{"formula": "RhPt", "sg": "P4/nmm", "case": "(110) surface, 7.7 Å film", "xc": "DFT (PBEsol)", "density of states within about 0.2 eV of the Fermi energy [states/eV per atom]": 1.661}
{"formula": "V3Ni4Si4", "sg": "Immm", "case": "neutral V vacancy (6-fold site), 33-atom cell, from the pure elements", "xc": "DFT-LDA", "remark": "doubtful: it includes the strain energy of another functional's geometry", "defect formation energy [eV]": 1.50}
{"formula": "PbCd3S3Se", "sg": "#8", "case": "neutral vacant Pb site (next to 2 S and 2 Se), 32-atom cell", "xc": "DFT (PBEsol)", "remark": "doubtful", "calculated maximum gap around the Fermi energy [eV]": 0.352}
{"formula": "MgScRhPd", "case": "(110) thin film, about 11 Å thick, with Li for the outermost Mg", "xc": "HSE06 hybrid DFT", "calculated band gap [eV]": 0.00}
{"formula": "Sc2IrCoGa4", "sg": "Amm2", "case": "(010) surface, 8.1 Å film", "xc": "BLYP", "calculated band gap [eV]": 0.00}
{"formula": "BiTaO4", "sg": "#2", "case": "Ni atom occupying a Bi lattice site (site 2 of 2), 12.5% Ni", "xc": "HSE06 hybrid DFT", "a [Å]": 5.564, "lattice constant b [Å]": 7.706, "c-axis lattice parameter [Å]": 7.821, "avg. dopant–NN distance (7 neighbors) [Å]": 2.319, "volumetric strain based on volume per atom [%]": -0.102}
{"formula": "half-Heusler ErPdBi", "xc": "HSE12s", "largest local spin magnetic moment μ_spin [Bohr magnetons]": 2.999}
{"formula": "La3FeAu", "sg": "#12", "xc": "r²SCAN+rVV10", "net magnetization [Bohr magnetons per atom]": 0.46}
{"formula": "ZrS2", "case": "vanadium atom occupying a Zr lattice site in a sheet, 6.25% V", "xc": "HSE06 hybrid DFT", "remark": "doubtful", "calculated maximum gap around the Fermi energy [eV]": 1.448, "calculated occupied-unoccupied gap [eV]": 1.448}
{"formula": "WRh2Co(1 0 0) surface", "sg": "#40", "case": "8.5 Å film", "xc": "r2SCAN meta-GGA", "net magnetization [Bohr magnetons per atom]": 0.30}
{"formula": "SiO2", "sg": "#1", "xc": "r2SCAN meta-GGA", "onset of the high-absorption region (α ≥ 10/μm) [eV]": 8.584, "reflectance R at λ = 589 nm [%]": 3.035, "refractive index at 589 nm": 1.422, "extinction coefficient at 589 nm": 0.000, "refractive index at 193 nm": 1.528, "extinction coefficient at 193 nm": 0.000, "lab value": "SiO2 (amorphous): refractive index = 1.46 (glass)"}
{"formula": "CaNiCuSi2", "sg": "#119", "case": "neutral vacant Ni site, 25-atom cell", "xc": "HISS", "density of states within about 0.4 eV of the Fermi energy [states/eV per atom]": 0.348}
{"formula": "ZrTi3Si4O16", "sg": "C2", "xc": "r2SCAN meta-GGA", "harmonic mean of the directional hole effective masses [mₑ]": 1.552, "mixing enthalpy with respect to I41/a ZrSiO4 and I41/a TiSiO4 [meV atom⁻¹]": 13.37}
{"formula": "V2Ni8AlGa", "sg": "P-1", "xc": "r2SCAN meta-GGA", "polycrystalline transverse sound velocity [km s⁻¹]": 3.103, "θD^el [K]": 462.9}
{"formula": "LiYCu2P2", "sg": "#164", "xc": "r2SCAN meta-GGA", "a [Å]": 3.963, "c-axis lattice parameter [Å]": 6.602, "D_calc [g cm⁻³]": 5.268, "mean NN distance [Å]": 2.457, "closest atom–atom distance [Å]": 2.331}
{"formula": "In2AlNP2(1 0 0) surface", "sg": "#44", "case": "9.4 Å film", "xc": "LAK", "conduction band minimum below the vacuum level [eV]": 4.08}
{"formula": "Ni2Cu", "sg": "C2/c", "case": "(001) surface, 10.1 Å film", "xc": "r2SCAN meta-GGA", "WF [eV]": 4.89}
{"formula": "Sc3Pt7Si4", "sg": "#2", "case": "neutral Si antisite on the Pt site (next to 4 Si), 28-atom cell", "xc": "r2SCAN meta-GGA", "average outward displacement of the defect's nearest neighbors [Å]": 0.073, "largest displacement of a host atom [Å]": 0.300}
{"formula": "ScIn3Al4N8", "sg": "#156", "case": "Cd atom occupying an Al lattice site (site 2 of 4), 25% Cd", "xc": "SCAN", "net spin magnetic moment per cell [Bohr magnetons]": 0.916, "largest local spin magnetic moment μ_spin [Bohr magnetons]": 0.628}
{"formula": "Cd2Zn2S3Se", "sg": "Fmm2", "xc": "PET-OMat-S (machine-learned potential)", "Hill shear modulus [GPa]": 23.53, "E_VRH [GPa]": 62.06, "ν_VRH": 0.319}
{"formula": "HfAgGe2(1 0 0) surface", "sg": "#129", "case": "3.8 Å film", "xc": "rev-vdW-DF2", "WF [eV]": 4.76}
{"formula": "fluorite-type PtSn2", "case": "Ti atom occupying a Sn lattice site, 1 in 16", "xc": "r2SCAN meta-GGA", "a [Å]": 6.452, "avg. dopant–NN distance (4 neighbors) [Å]": 2.670, "volumetric strain based on volume per atom [%]": -1.511}
{"formula": "Zr3MoRu2Si3", "sg": "Amm2", "xc": "PET-OMat-S (machine-learned potential)", "atomic volume [Å³ per atom]": 16.3}
{"formula": "osbornite (TiN)", "xc": "DFT (PBEsol)", "atomic volume [Å³ per atom]": 9.3, "lab value": "volume = 9.49 Å³/atom (diffraction)"}
{"formula": "Lu2SiGeO7", "sg": "#8", "xc": "HSE06+BSE", "refractive index at 589 nm including excitonic effects": 1.875}
{"formula": "In2Ga3P4Sb", "sg": "#1", "case": "neutral vacant P site (site 2 of 4), 30-atom cell", "xc": "r2SCAN meta-GGA", "calculated occupied-unoccupied gap [eV]": 0.000}
{"formula": "In3AlN3As", "sg": "#156", "case": "neutral As antisite on the In site (site 2 of 3), 32-atom cell, from the pure elements", "xc": "HSE06 hybrid DFT", "remark": "doubtful: it includes the strain energy of another functional's geometry", "defect formation energy [eV]": 2.70}
{"formula": "Sc4PtIn3(1 1 0) surface", "sg": "#123", "case": "6.8 Å film", "xc": "BEEF-vdW", "remark": "doubtful: it includes the strain energy of another functional's geometry", "surface energy [J/m^2]": 1.02}
{"formula": "InGaP2", "sg": "R3m", "case": "neutral In-on-Ga antisite (site 2 of 4), 48-atom cell, from the pure elements", "xc": "MACE-MPA-0 (machine-learned potential)", "defect formation energy [eV]": 0.30}
{"formula": "PtAu(10-10) surface", "sg": "#194", "case": "14.5 Å film", "xc": "HISS", "calculated band gap [eV]": 0.00, "lab value": "bulk Au0.5Pt0.5 (alloy): band gap = 0 eV (metallic, no gap)"}
{"formula": "BaSr8Ca4", "sg": "I4/m", "xc": "r2SCAN meta-GGA", "ΔHf [eV/atom]": 0.02}
{"formula": "Ga2AlNP2(1 0 0) surface", "sg": "#119", "case": "7.3 Å film", "xc": "HSE06 hybrid DFT", "calculated lowest direct band-gap energy E_dir [eV]": 1.483}